DFT results

DFT (LDA) run on Ca4PdO6 [R-3c] (remark: doubtful: it includes the strain energy of another functional's geometry) finished: energy of formation = -2.90 eV per atom
hybrid DFT (HSE06) run on Ta7CrAu4 [I4mm] finished: density of states within about 0.4 eV of the Fermi level = 0.406 states/eV per atom
PBEsol+DMFT run on Fe3Pt2 [P-3m1] finished: largest lasting moment of a d shell in the paramagnet = 2.811 μB, largest instantaneous moment of a d shell = 2.965 μB
TM run on CrGa2TeO8 [Cmmm], biaxially strained by -2.4% in the (001) plane finished: largest spin moment on one atom = 1.959 μB, energy relative to the unstrained cell = 14.90 meV/atom, mean in-plane stress, positive in tension = -9.502 GPa
hybrid DFT (HSE06) run on Sc2Te3 [Fddd], at 2 GPa finished: lattice constant a = 8.154 Å, lattice constant b = 11.54 Å, lattice constant c = 24.40 Å, density = 5.472 g/cm³, mean distance to the nearest neighbour = 2.883 Å, shortest distance from Sc to its first shell of neighbours = 2.880 Å [experiment: Sc2Te3 (Fddd): a = 8.222, b = 11.629, c = 24.608 Å (298 K, diffraction, on the paper's own axes); Sc2Te3 (hexagonal) at ambient pressure: density = 5.29 g/cm³ (298 K)]
DD-RSH-CAM run on Rb2TeCl4Br2 [I4/mmm], using the Cs2TeCl4Br2 cell parameters finished: computed band gap = 4.37 eV
vdW-DF3-opt2 run on MoTi3B4 [R-3m] finished: density of states within about 0.2 eV of the Fermi level = 0.413 states/eV per atom
DFT (r2SCAN) run on lead telluride (PbTe) [P63/mmc] finished: volume = 35.5 Å³ per atom [experiment: PbTe (Fm-3m): volume = 29.18 Å³/atom (diffraction)]
DFT (r2SCAN) run on Sc2Sr4C [I41/amd] finished: volume = 36.7 Å³ per atom
optB88-vdW run on Ga2InY2N5 [I4mm], using the Sc2InGa2N5 cell parameters finished: computed smallest direct gap = 0.342 eV
PET-OMAD-S (machine-learned potential) run on Zn2Cd3STe4 [R3m] finished: elastic constant C44 = 15.27 GPa, Poisson's ratio (Hill average) = 0.347, longitudinal speed of sound in a polycrystal = 3.421 km/s, transverse speed of sound in a polycrystal = 1.658 km/s, elastic Debye temperature = 178.8 K
vdW-DF-C09 run on Sn2ScNaO6 [R3] finished: computed smallest direct gap = 2.090 eV